Simulation summary

We ran r2SCAN+rVV10 on Hf2CrN3 (space group Immm) (+1.5% biaxial strain in the (001) plane) and found that its computed energy gap is 0.00 eV. When tetragonal AlB2N2P (space group No. 119) (at 20 GPa) is calculated with vdW-DF3-opt1, the V/N is 8.7 Å^3/atom. When SrAg2Si2 (space group I4/mmm) is calculated with DFT-HSE06, the average DOS within approximately ±0.2 eV of the Fermi level is 0.259 states/eV per atom. When tetragonal CaZn4Se5 (space group No. 119) is calculated with DFT-r2SCAN, the lowest zone-centre optic mode frequency (negative when imaginary) is 25.19 cm⁻¹. We ran DD-RSH-CAM on orthorhombic Sr2CdPSb (space group No. 36) and found that its computed energy gap is 1.06 eV. When hexagonal Ta2SiB (space group No. 194) is calculated with PET-OMat-S (machine-learned potential), the C44 is 175.9 GPa, the VRH Poisson's ratio is 0.283, the longitudinal sound speed in the polycrystalline material is 5.412 km/s, the transverse acoustic velocity vT in polycrystalline form is 2.977 km/s and the Debye temperature from elastic constants is 406.2 K. We ran DFT-r2SCAN on trigonal Na2SnSTe2 (space group No. 156) (remark: without LO-TO splitting) and found that its ω_max(Γ) is 232 cm⁻¹. We ran MACE-MPA-0 (machine-learned potential) on rhombohedral VInO2 (space group No. 166) and found that its V/N is 13.7 Å^3/atom. We ran DFT-r2SCAN on tetragonal magnesium boronitride (Mg3BN3) (space group No. 123) (-2.4% uniaxial strain along [001]) and found that its elastic strain energy is 5.360 meV per atom and its longitudinal stress in uniaxial tension (+) or compression (−) is -6.771 GPa. When rhombohedral La2SeF2Cl2 (space group No. 166) is calculated with PET-MAD-S 1.6+D3(BJ) (machine-learned potential), the V/N is 22.2 Å^3/atom. We ran DFT-HSE06 on orthorhombic ordered Sn0.25Si0.75Pb (space group No. 38) (remark: doubtful: the cell and its end members may not have kept one structure) and found that its enthalpy of mixing ΔH_mix from the Amm2 end members Sn5Si3 and Pb5Si3 is 38.36 meV per atom. When Ba2FeInO6 (space group Fm-3m) is calculated with PBEsol+U (remark: not the ground state), the total magnetic moment per atom is 0.34 μB per atom. We ran DFT-HSE06 on cubic Ba2GaNbO6 (space group No. 225) and found that its E_form is -2.76 eV per atom. We ran DFT-HSE06 on tetragonal NbAg3 (space group No. 129) and found that its lowest zone-centre optic mode frequency (negative when imaginary) is 60.09 cm⁻¹. We ran PET-OMat-S (machine-learned potential) on tetragonal SrPdGa3 (space group No. 107) and found that its C44 is 26.34 GPa, its VRH Poisson's ratio is 0.329, its longitudinal sound speed in the polycrystalline material is 3.858 km/s, its transverse acoustic velocity vT in polycrystalline form is 1.946 km/s and its Debye temperature from elastic constants is 234.6 K. When tetragonal Ti2VSn (space group No. 123) is calculated with r2SCAN+rVV10, the average DOS within approximately ±0.2 eV of the Fermi level is 0.741 states/eV per atom and the average electron speed at the Fermi level is 3.247 10⁵ m/s. When Na2MgSbH (space group P4/mmm) is calculated with DFT-PBEsol, the average DOS within approximately ±0.2 eV of the Fermi level is 0.149 states/eV per atom. When rhombohedral Sr3Bi2O8 (space group No. 166) is calculated with r2SCAN+D3(BJ)-ATM, the V/N is 16.7 Å^3/atom. When tetragonal Ti2ZrNi (space group No. 123) is calculated with DFT-HSE06, the Debye temperature from elastic constants is 400.2 K. When rhombohedral CdInPTe (space group No. 160) is calculated with DFT-PBEsol, the lowest zone-centre optic mode frequency (negative when imaginary) is 36.11 cm⁻¹. When Au2CuAl (space group P4/mmm) is calculated with PET-OMAD-S (machine-learned potential), the Hill shear modulus is 27.68 GPa, the Young's modulus (Voigt–Reuss–Hill average) is 77.94 GPa, the C11 is 197.4 GPa, the C12 is 91.49 GPa, the C13 is 136.0 GPa and the C33 is 148.1 GPa. When orthorhombic AsTaO4 (space group No. 36) is calculated with DFT-r2SCAN, the lowest zone-centre optic mode frequency (negative when imaginary) is -229.8 cm⁻¹, the mean high-frequency relative permittivity is 5.112 and the directionally averaged long-wavelength refractive index is 2.261. We ran DFT-HSE06 on hexagonal Ti2S (space group No. 194) and found that its V/N is 15.7 Å^3/atom. Measurements on Ti2S (Pnnm) find a volume of 14.72 Å³/atom (diffraction). We ran DFT (LDA) on tetragonal NbRuPtAl (space group No. 119) and found that its V/N is 14.6 Å^3/atom.